tetragonal IrNiTiZn (I-4m2, #119) | r2SCAN | computed energy gap: 0.00 eV
AgAu (Pmma) | LDA | computed energy gap: 0.00 eV
rhombohedral AgIrS$_{2}$ (R-3m, #166), on the lattice of NaIrS2 | HSE06 | computed energy gap: 1.40 eV
trigonal ordered W$_{0.75}$Mo$_{0.25}$S$_{0.5}$Se$_{1.5}$ (P3m1, #156), +0.75% biaxial strain in the (0001) plane | HSE06+D3(BJ) | computed energy gap: 0.85 eV
YZrAs2 (C2/m) | HSE12 | computed energy gap: 0.00 eV
monoclinic ordered Hf$_{0.5}$Zr$_{0.5}$Se$_{1.75}$Te$_{0.25}$ (Pm, #6) | HSE12 | computed energy gap: 0.61 eV
orthorhombic CN$_{3}$Nb$_{4}$ (Amm2, #38) | HSE06 | computed energy gap: 0.00 eV
Sc4AlN5 (I4/m) | HISS+SOC | computed energy gap: 1.88 eV
Ag2AlBSe4 (I-4) | r²SCAN-L | computed energy gap: 1.60 eV
rhombohedral Ag$_{2}$AuSbSn$_{2}$ (R-3m, #166) | r2SCAN | computed energy gap: 0.00 eV
rhombohedral GeMgO$_{3}$ (R32, #155), on the lattice of MgSiO3 | evGW@r²SCAN | computed energy gap: 7.81 eV [experimental value: unstrained GeMgO3 (Pbca): optical gap 5.68 eV (polycrystal, 295 K, diffuse reflectance)]
trigonal CdSb$_{2}$ (P-3m1, #164) | PBEsol+D3 | computed energy gap: 0.00 eV
tetragonal Co$_{2}$CrIn (I4/mmm, #139) | HSE06 | computed energy gap: 0.00 eV
trigonal F$_{2}$LiMn$_{3}$S$_{4}$ (P-3m1, #164), +2% uniaxial strain along [11-20] | PBEsol+DMFT | computed energy gap: 0.00 eV
hexagonal BMo$_{2}$Si (P6$_{3}$/mmc, #194) | PBEsol | computed energy gap: 0.00 eV
orthorhombic In$_{2}$O$_{3}$ (Pbcn, #60), +1.5% biaxial strain in the (010) plane | HSE06 | computed energy gap: 2.38 eV [experimental value: unstrained In2O3 (Ia-3): band gap 2.72 eV (single crystal, indirect, optical absorption)]
monoclinic AgInO$_{8}$Te$_{2}$ (C2/m, #12), +3% biaxial strain in the (001) plane, other dimensions held | BLYP | computed energy gap: 0.52 eV
hexagonal BMg$_{3}$N$_{3}$ | SCAN0 | computed energy gap: 3.40 eV
Ga2AlBAs4 (I-42m), on the lattice of Ga2AlBP4 | DD-r²SCANH | computed energy gap: 1.55 eV
trigonal HgS$_{3}$Se$_{3}$Zn$_{5}$ (P3m1, #156) | HLE17 | computed energy gap: 1.71 eV
rhombohedral Bi$_{2}$Ga$_{7}$P$_{2}$Sb$_{3}$ (R3m, #160) | optB88-vdW | computed energy gap: 0.00 eV
FeB-type SiTi (Pnma, #62), +3.38% shear strain between [100] and [010] | HSE06 | computed energy gap: 0.00 eV [experimental value: unstrained SiTi (Pnma): band gap 0 eV (metallic, no gap)]
orthorhombic MnO$_{3}$Pb$_{2}$ (Immm, #71) | HSEsol (remark: not the ground state) | computed energy gap: 0.00 eV
monoclinic BaBiO$_{3}$ (C2/m, #12), -1% biaxial strain in the (001) plane | HSE12s | computed energy gap: 1.09 eV
tetragonal CoLaNiP$_{2}$ (I-4m2, #119) | PBEsol | computed energy gap: 0.00 eV
rhombohedral ordered W$_{0.5}$Mo$_{0.5}$O$_{3}$ (R3m, #160) | mBEEF | computed energy gap: 2.47 eV
ReB2-type B$_{2}$Ru | r²SCAN-L | computed energy gap: 0.00 eV [experimental value: B2Ru (orthorhombic layered, puckered boron honeycomb, Pmmn): band gap 0 eV (metallic, no gap)]
orthorhombic Bi$_{4}$Ga$_{5}$InNP (Pmm2, #25) | LDA | computed energy gap: 0.00 eV
Ta2Ru (P-3m1) | MS-B86bl | computed energy gap: 0.00 eV
Cd2PbS2Te (P3m1), on the lattice of Cd2HgS2Te | HSE06 | computed energy gap: 1.37 eV
cubic Ir$_{3}$Sc (Pm-3m, #221), on the lattice of TiIr3 | r2SCAN | computed energy gap: 0.00 eV
ZnCdCl4 (P2221) | DD-RSH-CAM | computed energy gap: 6.88 eV